Formula & Symmetry & Case & Functional & Remark & Atomic volume [Å^3/atom] & measured \\
\hline
PbxLa1−xSe (x = 0.233) & Fm-3m, No. 225 & randomly mixed alloy & r2SCAN+rVV10 & - & 29 & - \\
MoxW1−xSe2 (x = 0.639) & P63/mmc, No. 194 & randomly mixed alloy & r2SCAN+rVV10 & - & 21 & - \\
HfSe0.75S2.25 & P21/m, No. 11 & randomly mixed alloy & r2SCAN+rVV10 & - & 21 & - \\
As2S1.875Se1.125 & P21/c, No. 14 & randomly mixed alloy & r2SCAN+rVV10 & - & 25 & - \\
tetragonal CaCoP & P4/nmm, No. 129 & - & r2SCAN+rVV10 & - & 19 & - \\
Zr5Si0.75Ir2.25 & P63/mcm, No. 193 & randomly mixed alloy & r2SCAN & - & 19 & - \\
TixZr1−xC (x = 0.733) & Fm-3m, No. 225 & randomly mixed alloy & r2SCAN & - & 11 & - \\
triclinic SrGeO3 & P-1, No. 2 & - & r2SCAN & - & 15 & volume 15.06 Å³/atom (diffraction) \\
GaP1−xAsx (x = 0.109) & F-43m, No. 216 & randomly mixed alloy & r2SCAN & - & 20 & - \\
YxBi1−xVO4 (x = 0.375) & I41/amd, No. 141 & randomly mixed alloy & r2SCAN & - & 14 & - \\
tetragonal ordered CdSn0.5Ge0.5P2 & I-4, No. 82 & - & r2SCAN & - & 24 & - \\
TaNbGaC & P63/mmc, No. 194 & randomly mixed alloy & r2SCAN & - & 14 & - \\
NixZn1−xWO4 (x = 0.5) & P2/c, No. 13 & randomly mixed alloy & r2SCAN+U & - & 11 & - \\
CdSn0.733Si0.267P2 & I-42d & random alloy & r2SCAN+rVV10 & - & 24 & - \\
rhombohedral BaSrPtAl & R3m, No. 160 & - & r2SCAN+rVV10 & - & 35 & - \\
monoclinic ZnWO4 & - & - & r2SCAN & - & 11 & volume 11.07 Å³/atom (293 K, diffraction) \\
In0.75Ga0.25Se & R3m & random alloy & r2SCAN+rVV10 & - & 28 & - \\
CdZn4O5 & I-4m2 & - & r2SCAN & - & 13 & - \\
monoclinic Na2IrH7 & C2/c, No. 15 & - & r2SCAN+rVV10 & - & 11 & - \\
monoclinic SnMoO2 & C2/m, No. 12 & - & r2SCAN+rVV10 & - & 14 & - \\
AgxCu1−xGaO2 (x = 0.1) & R-3m, No. 166 & randomly mixed alloy & r2SCAN & - & 11 & - \\
tetragonal ordered Hg0.4Cd0.4Zn0.2Te & I-4m2, No. 119 & - & r2SCAN+rVV10 & - & 33 & - \\
ScxY1−xAl3 (x = 0.25) & Pm-3m, No. 221 & randomly mixed alloy & r2SCAN & - & 19 & - \\
monoclinic GeVSe4 & P2/m, No. 10 & - & r2SCAN+rVV10 & - & 22 & - \\
(LuxBi1−x)2Sn2O7 (x = 0.1) & Fd-3m, No. 227 & randomly mixed alloy & r2SCAN & The cell didn't keep the structure that is given, since the atoms of one kind of site moved 0.35 Å together, so its values are those of a distorted form & 14 & - \\
AlNbxTa1−xO4 (x = 0.9) & C2/m, No. 12 & randomly mixed alloy & r2SCAN & - & 12 & - \\
Nb1.5Ti1.5B4 & Immm, No. 71 & randomly mixed alloy & r2SCAN & - & 10 & - \\
orthorhombic HfNbP & Pnma, No. 62 & - & r2SCAN & - & 17 & - \\
MnAlxMg1−xGe (x = 0.5) & P4/nmm, No. 129 & randomly mixed alloy & r2SCAN & - & 17 & - \\
Sr3VMnO7 & I4/mmm, No. 139 & randomly mixed alloy & r2SCAN+U & - & 13 & - \\
LiSO3Cl & C2/m & - & r2SCAN+rVV10 & - & 16 & - \\
MgxNi1−xS (x = 0.938) & Fm-3m, No. 225 & randomly mixed alloy & r2SCAN & - & 17 & - \\